Calculated properties

With PET-OMat-S (machine-learned potential), we obtain for ordered In<sub>0.5</sub>Ga<sub>0.5</sub>N (space group R3m, #160) a formation energy of -0.17 eV per atom.
With PBE+SOC, we obtain for SnBiSbTe<sub>4</sub> (space group I-4m2, #119) (remark: doubtful: it includes the strain energy of another functional's geometry) a formation energy of -0.09 eV per atom.
Calculations on B2 RuAl (space group Pm-3m, #221) with DFT (PBEsol) yield a formation energy of -0.63 eV per atom. Experimentally, it has a formation enthalpy of -124.1 kJ/mol, or -0.6431 eV/atom (powder, direct synthesis calorimetry).
Calculations on GeSi11 (space group Pmm2) with DFT (PBE) yield a formation energy of 0.01 eV per atom.